Computed values

sX-LDA run on chalcopyrite magnesium silicon arsenide (I-42d, no. 122), (110) in-plane biaxial strain of -2% finished: calculated electronic band gap = 1.4 eV; vs measured: unstrained MgSiAs2 (I-42d): band gap = 1.83 eV